Computed values

PbBi3 in No. 166, no spin; r2SCAN+rVV10; density: 10.02 g/cm³; cohesive energy: 2.64 eV/atom; states at Fermi level: 0.428 per eV per atom
Sc3NbBe4Si4 in No. 164; r²SCAN; calculated band gap: 0.00 eV
BaHf(BO3)2 in R-3, temperature: 300; r²SCAN; lattice thermal conductivity in its best direction at 300 K by the Boltzmann equation in r2SCAN: 2.72 W/(m K); mean lattice thermal conductivity with one isotope of each element at 300 K by the Boltzmann equation in r2SCAN: 2.27 W/(m K); share of the heat-carrying phonons' scattering that is by four-phonon collisions at 300 K by the Boltzmann equation in r2SCAN: 31.7 %; free path beyond which half of the heat is carried at 300 K by the Boltzmann equation in r2SCAN: 5.8 nm; lattice thermal conductivity along a at 300 K by the Boltzmann equation in r2SCAN: 2.72 W/(m K); lattice thermal conductivity along b at 300 K by the Boltzmann equation in r2SCAN: 2.72 W/(m K)
LiAlC in No. 62, carriers: electrons; full matrix elements in PBEsol, on HSE06's bands; electron mobility from full matrix elements: 1000 cm²/(V s)
Mg2AuGa8 in No. 123, (313)-oriented surface; r²SCAN; surface energy: 0.60 J/m²
ZrNb9 in No. 83, (100)-oriented surface; r²SCAN; surface energy: 2.15 J/m²
SnGe2Si3 in P-3m1; r²SCAN; magnetic moment: 0.00 μB per atom
InGa2AlSb4 in No. 111; r2SCAN+rVV10; bulk modulus: 53 GPa
Cu6TaNbTe8 in F-43m; r²SCAN; calculated band gap: 1.20 eV
Mn3SbN in No. 115; r²SCAN; magnetic moment: 0.00 μB per atom
GaAl2BO6 in No. 62; r²SCAN; magnetic moment: 0.00 μB per atom
HfGe2O6 in No. 136, start: r²SCAN, carriers: holes; G0W0@r2SCAN, with spin-orbit coupling where it matters, averaged at 300 K, over all directions; mean hole mass by G0W0: 2.13 mₑ
YbFe2F6 in No. 136; r2SCAN+U; density: 5.36 g/cm³; energy above competing phases: 114 meV/atom; states at Fermi level: 0.50 per eV per atom
tetragonal TlInTe2 in I4/mcm, temperature: 600, bands: hse06, carriers: electrons, doping: 19; strained cells' stresses (r2SCAN+rVV10); longitudinal modulus, as AMSET was given it: 48 GPa
Ti3Ni20P6 in No. 160; r²SCAN; magnetic moment: 0.00 μB per atom
TaMnCo6 in No. 225; r²SCAN; volume: 11.9 Å³ per atom
CaPbSe2 in No. 123; HSE; calculated least direct gap: 1.02 eV
YInSe3 in No. 160; r2SCAN+rVV10; magnetic moment: 0.00 μB per atom
Sc2TiB4N in No. 160; r²SCAN; bulk modulus: 219 GPa
VO in No. 59, temperature: 300; HSE (remark: without scattering by spins); lattice thermal conductivity in its best direction at 300 K by the Boltzmann equation in HSE06: 67.70 W/(m K); mean lattice thermal conductivity with one isotope of each element at 300 K by the Boltzmann equation in HSE06: 58.37 W/(m K); lattice thermal conductivity along a at 300 K by the Boltzmann equation in HSE06: 67.70 W/(m K); lattice thermal conductivity along b at 300 K by the Boltzmann equation in HSE06: 57.92 W/(m K); lattice thermal conductivity along c at 300 K by the Boltzmann equation in HSE06: 49.38 W/(m K)
CsAuI2 in No. 194; HSE06+D3; volume: 40.5 Å³ per atom
BiAsO3 in No. 14; HSE06+D3; formation energy: -1.26 eV per atom
MgCdZnAs2 in P21/m; r2SCAN+rVV10; shear modulus: 28 GPa; Young's modulus: 73 GPa
MgHfF6 in No. 225; Boltzmann equation in the hybrid HSE06; share of the lattice thermal conductivity that is tunnelling between modes at 300 K by the Boltzmann equation in HSE06: 10.53 %; ratio of the best direction's lattice thermal conductivity to the worst's at 300 K by the Boltzmann equation in HSE06: 1.00; lattice thermal conductivity in its worst direction at 300 K by the Boltzmann equation in HSE06: 3.75 W/(m K); mean width of the phonons, as a share of their frequency, at 300 K by the Boltzmann equation in HSE06: 4.85 %; mean lattice thermal conductivity in HSE06 at 300 K: 3.8 W/(m K)
Nb3VO6 in No. 20; r2SCAN+U (remark: the magnetic order is undecided); magnetic moment: 0.20 μB per atom
Ca4SnTe5 in No. 87; r2SCAN+rVV10; volume: 32.1 Å³ per atom
Li3Pd4Al in No. 229, (211)-oriented surface; GGA-PBEsol; work function: 3.75 eV
Co2O3 in No. 60, (100)-oriented surface, no spin; r²SCAN; surface energy: 1.61 J/m²
GaSbO4 in No. 109; r²SCAN; mean linear thermal expansion at 300 K in the full quasi-harmonic approximation by r2SCAN: 5.0 10⁻⁶/K; share of the positive part of the expansion at 300 K that modes with a negative Grüneisen parameter cancel, by r2SCAN: 1 %; ratio of the lattice thermal conductivity to the linear expansion at 300 K in r2SCAN: 5.08 MW/m
AgSbS2 in No. 148; r2SCAN+rVV10; density: 5.37 g/cm³; energy above competing phases: 19 meV/atom; cohesive energy: 3.27 eV/atom; vs experiment: AgSbS2 (miargyrite, C2/c): density 5.26 g/cm³
GeTe in No. 62; r²SCAN; formation energy: -0.01 eV per atom; vs experiment: GeTe (R3m): formation enthalpy -49.5 kJ/mol, or -0.2565 eV/atom (powder, 298 K)
KBaBiUO7 in Ama2; HSE; calculated band gap: 2.84 eV